In experiments on Zn0.25Cd0.75O (alloy, Fm-3m), the optical gap is 2.8 eV. When cubic ordered Zn₀.₂₅Cd₀.₇₅O (space group P4̄3m) is calculated with HSE06 hybrid DFT, the computed band gap is 1.20 eV. In experiments on TiOF2 (cubic, Pm-3m), the band gap is 2.97 eV (powder, UV-Vis diffuse reflectance). When TiOF2 (space group P4/mmm) is calculated with DFT (PBEsol), the computed band gap is 2.05 eV. We ran DFT (PBE) on cubic Sr₂AlSbO₆ (space group Fm3̄m) (+2.25% axial strain in the [110] direction) and found that its computed band gap is 1.67 eV. We ran DFT-LDA on orthorhombic BN (space group Fmm2) and found that its energy relative to the P63/mmc structure is 0.72 meV/atom. When BeCd4Zn3Te8 (space group Pm) (-1% biaxial strain in the (100) plane) is calculated with DFT-LDA, the longest distance from Zn to its first shell of neighbours is 2.652 Å and the strain normal to the (100) plane is 0.899 %. In experiments on Si3N4 (amorphous), the electron mass is 0.5 m_e (film, approximate value). We ran DFT (PBEsol) on alpha-Si₃N₄ (-0.5% (0001) biaxial strain) and found that its mean electron effective mass is 0.69 m_e. We ran PET-OMat-S (machine-learned potential) on trigonal Zr₅VC₄ (space group P3̄m1) and found that its volume is 15.0 Å³/atom. When rhombohedral Zr₂CN (space group R3̄m) (+0.5% (0001) biaxial strain) is calculated with SevenNet-0 (machine-learned potential), the volume is 12.8 Å³/atom. When NiPt (space group P3m1) (no spin) is calculated with DFT (PBE) (remark: doubtful), the density of states within about 0.4 eV of the Fermi level is 1.900 states/eV per atom. As measured, Al2Cu (I4/mcm) has a bulk modulus of 113.4 GPa (4.2 K, ultrasonic pulse-echo). When fluorite-type Al₂Cu is calculated with DFT (PBE), the bulk modulus is 98 GPa. When HfZr2Nb2N5 (space group Cm) is calculated with DFT (PBE), the density of states within about 0.2 eV of the Fermi level is 0.308 states/eV per atom. When rhombohedral HfSnO₄ (space group R3̄m) is calculated with LAK, the computed smallest direct gap is 3.647 eV. When trigonal ordered Ge₀.₁₂₅Si₀.₈₇₅C (space group P3m1) is calculated with SevenNet-0 (machine-learned potential), the bulk modulus is 202 GPa. We ran r2SCAN meta-GGA on orthorhombic Y₃GeN₃O₂ (space group Fmm2) and found that its lattice constant a is 9.123 Å, its lattice constant b is 11.08 Å, its lattice constant c is 8.966 Å, its density is 6.056 g/cm³, its mean distance to the nearest neighbour is 2.053 Å and its shortest distance from Y to its first shell of neighbours is 2.225 Å. When MgCdGe2O6 (space group Pmn21) (on the lattice of MgCdSn2O6) is calculated with DFT (PBE), the computed band gap is 0.59 eV. We ran DFT (PBEsol) on orthorhombic Al₃NP₂ (space group C222) and found that its lattice constant a is 5.093 Å, its lattice constant b is 15.17 Å, its lattice constant c is 5.108 Å, its density is 2.641 g/cm³, its mean distance to the nearest neighbour is 2.094 Å and its shortest distance from P to its first shell of neighbours is 2.300 Å.